Compound	Symmetry	System	expt.	Theory	Cell volume per atom [Å^3/atom]
Ta2W3Ti2	R-3m	-	-	DFT (LDA)	15.8
NbGaO2	R-3m	-	-	MACE-MPA-0 (machine-learned potential)	13.8
RhPtNiGa	F-43m	-	-	PET-OMat-S (machine-learned potential)	13.7
cristobalite-type germanium(IV) oxide	P41212	+2% [100] uniaxial strain	unstrained GeO2 (P42/mnm): volume 9.26 Å³/atom (diffraction)	DFT-PBEsol	15.1
Au2In2S3Te	C2	-	-	AM05	25.5
CSi5	R32	-1% biaxial strain in the (0001) plane	-	SevenNet-0 (machine-learned potential)	16.3
niobium(IV) oxychloride	C2/m	-	-	rev-vdW-DF2	20.1
Ge2S3	R-3	-	-	rev-vdW-DF2	20.6